First-principles data

* hexagonal EuCdSi (P$\bar{6}$m2): r2SCAN meta-GGA maximum local magnetic moment 6.86 μ_B, magnetization 1.09 T, magnitude of the spin polarisation P at the Fermi energy 79 %, E(lowest non-FM order) − E(FM) 27 meV per magnetic atom
* rhombohedral Eu(PF$_6$)F (R3): r2SCAN+rVV10 (remark: the magnetic order is undecided) maximum local magnetic moment 6.80 μ_B, magnetization 0.75 T, E(lowest non-FM order) − E(FM) 0.0 meV per magnetic atom
* tetragonal Mn$_2$Ni$_3$AuIn$_2$ (P$\bar{4}$m2): r2SCAN meta-GGA maximum local magnetic moment 3.90 μ_B, magnetization 0.94 T, magnitude of the spin polarisation P at the Fermi energy 22 %, E(lowest non-FM order) − E(FM) 17.4 meV per magnetic atom
* cubic GdTe (Fm$\bar{3}$m): DFT (PBE) maximum local magnetic moment 6.87 μ_B, magnetization 0.00 T, magnitude of the spin polarisation P at the Fermi energy 0.0 %, E(lowest non-FM order) − E(FM) -34 meV per magnetic atom
* rhombohedral CoSi(BO$_3$)$_2$ (R$\bar{3}$): r2SCAN+U (remark: the magnetic order is undecided) maximum local magnetic moment 2.66 μ_B, magnetization 0.42 T, E(lowest non-FM order) − E(FM) 0.1 meV per magnetic atom
* orthorhombic NiSeO$_4$ (Cmcm): r2SCAN meta-GGA maximum local magnetic moment 1.66 μ_B, magnetization 0.00 T, E(lowest non-FM order) − E(FM) -21 meV per magnetic atom
* tetragonal BeMnO$_2$ (P$\bar{4}$m2): r2SCAN+U+rVV10 maximum local magnetic moment 3.85 μ_B, magnetization 0.00 T, E(lowest non-FM order) − E(FM) -303 meV per magnetic atom
* CrF2 (P21/c): r2SCAN+rVV10 maximum local magnetic moment 3.09 μ_B, magnetization 1.22 T, E(lowest non-FM order) − E(FM) 1 meV per magnetic atom; vs expt.: ordered moment 4 μB (distorted rutile, for Cr)
* tetragonal Sr$_2$MnRuO$_6$ (I4/m): r2SCAN+rVV10 (remark: the magnetic order is undecided) maximum local magnetic moment 3.03 μ_B, magnetization 0.00 T, magnitude of the spin polarisation P at the Fermi energy 0.0 %, E(lowest non-FM order) − E(FM) -86 meV per magnetic atom
* rhombohedral Ba$_6$Ni$_5$O$_{15}$ (R32): r2SCAN meta-GGA (remark: the magnetic order is undecided) maximum local magnetic moment 1.62 μ_B, magnetization 0.00 T, E(lowest non-FM order) − E(FM) 0.0 meV per magnetic atom
* VOF (Fddd): DFT (PBE) maximum local magnetic moment 1.58 μ_B, magnetization 0.75 T, magnitude of the spin polarisation P at the Fermi energy 100 %, E(lowest non-FM order) − E(FM) 51 meV per magnetic atom
* cubic FeRh$_3$C (Pm$\bar{3}$m): r2SCAN meta-GGA maximum local magnetic moment 3.68 μ_B, magnetization 0.00 T, magnitude of the spin polarisation P at the Fermi energy 0.0 %, E(lowest non-FM order) − E(FM) -21.6 meV per magnetic atom
* monoclinic Cu$_3$Be$_2$B$_2$S$_7$ (C2): DFT (PBE) maximum local magnetic moment 0.11 μ_B, magnetization 0.04 T, magnitude of the spin polarisation P at the Fermi energy 17 %, E(lowest non-FM order) − E(FM) 1 meV per magnetic atom
* monoclinic Ti$_8$O$_{11}$ (C2/m): r2SCAN+U maximum local magnetic moment 0.92 μ_B, magnetization 0.00 T
* Fe4Ni (R-3m): r2SCAN meta-GGA maximum local magnetic moment 2.98 μ_B, magnetization 2.42 T, magnitude of the spin polarisation P at the Fermi energy 55 %, E(lowest non-FM order) − E(FM) 138 meV per magnetic atom; vs expt.: Fe0.8Ni0.2 (alloy): saturation moment per atom 2.22 μB
* Pb2TiReO6 (Pmm2): r2SCAN+U maximum local magnetic moment 1.13 μ_B, magnetization 0.00 T, E(lowest non-FM order) − E(FM) -318 meV per magnetic atom
* orthorhombic Gd$_2$S$_3$ (Pnma): r2SCAN meta-GGA maximum local magnetic moment 6.99 μ_B, magnetization 0.00 T, E(lowest non-FM order) − E(FM) -2 meV per magnetic atom
* cubic AgRhO$_3$ (Im$\bar{3}$): DFT (PBE) maximum local magnetic moment 0.24 μ_B, magnetization 0.10 T, magnitude of the spin polarisation P at the Fermi energy 75 %, E(lowest non-FM order) − E(FM) 5 meV per magnetic atom
* orthorhombic Li$_2$Mn$_3$F$_{12}$ (Cmm2): r2SCAN+U (remark: the magnetic order is undecided) maximum local magnetic moment 4.09 μ_B, magnetization 0.66 T, E(lowest non-FM order) − E(FM) 0.0 meV per magnetic atom
* KV2F7 (Imma): r2SCAN+U+rVV10 maximum local magnetic moment 1.55 μ_B
* triclinic SrFe$_2$Si$_2$O$_8$ (P1): r2SCAN+U maximum local magnetic moment 3.88 μ_B, magnetization 0.00 T, E(lowest non-FM order) − E(FM) -40.6 meV per magnetic atom
* tetragonal Fe$_4$Co$_5$Ge$_3$ (I$\bar{4}$m2): r2SCAN meta-GGA maximum local magnetic moment 3.05 μ_B, magnetization 1.45 T, magnitude of the spin polarisation P at the Fermi energy 59 %, E(lowest non-FM order) − E(FM) 118 meV per magnetic atom
* V2WO6 (P-31m): r2SCAN+rVV10 maximum local magnetic moment 1.38 μ_B, magnetization 0.52 T, magnitude of the spin polarisation P at the Fermi energy 100 %, E(lowest non-FM order) − E(FM) 5.9 meV per magnetic atom; vs expt.: V2WO6 (P42/mnm): ordered moment 0.9 μB (for V, neutron powder diffraction)
* double perovskite Ba$_2$MnReO$_6$: DFT (PBE) maximum local magnetic moment 3.97 μ_B, magnetization 0.34 T, magnitude of the spin polarisation P at the Fermi energy 71 %, E(lowest non-FM order) − E(FM) 116 meV per magnetic atom; vs expt.: saturation moment per atom 0.391 μB
* Cs2MnPdCl6 (R-3m): r2SCAN+U+rVV10 maximum local magnetic moment 4.40 μ_B, magnetization 0.00 T, E(lowest non-FM order) − E(FM) -96 meV per magnetic atom
* orthorhombic Co$_2$N (Pnnm): r2SCAN+rVV10 maximum local magnetic moment 1.06 μ_B, magnetization 0.00 T, magnitude of the spin polarisation P at the Fermi energy 0.0 %, E(lowest non-FM order) − E(FM) -11 meV per magnetic atom
* orthorhombic ScW$_3$OsB$_5$ (Cmcm): r2SCAN meta-GGA maximum local magnetic moment 0.23 μ_B, magnetization 0.04 T, magnitude of the spin polarisation P at the Fermi energy 7 %, E(lowest non-FM order) − E(FM) 1 meV per magnetic atom
* orthorhombic CeScO$_3$ (Pnma): r2SCAN meta-GGA maximum local magnetic moment 0.92 μ_B
* tetragonal CoFe(AsO$_4$)$_2$ (P$\bar{4}$): r2SCAN+U maximum local magnetic moment 3.83 μ_B, magnetization 0.06 T, E(lowest non-FM order) − E(FM) -9.9 meV per magnetic atom
* spinel HgCr$_2$Se$_4$: r2SCAN meta-GGA maximum local magnetic moment 2.95 μ_B, magnetization 0.44 T, E(lowest non-FM order) − E(FM) 17 meV per magnetic atom; vs expt.: ordered moment 3 μB (for Cr, 2 K, saturation magnetization per Cr ion), saturation moment per atom 0.8 μB (spinel)
* cubic ScRu$_2$ (Fd$\bar{3}$m): r2SCAN meta-GGA (remark: the magnetic order is undecided) maximum local magnetic moment 0.20 μ_B, magnetization 0.07 T, magnitude of the spin polarisation P at the Fermi energy 40 %, E(lowest non-FM order) − E(FM) 3 meV per magnetic atom
* orthorhombic CaZnMn$_2$O$_4$ (Cmmm): PBE+U maximum local magnetic moment 4.28 μ_B, magnetization 0.00 T, E(lowest non-FM order) − E(FM) -40 meV per magnetic atom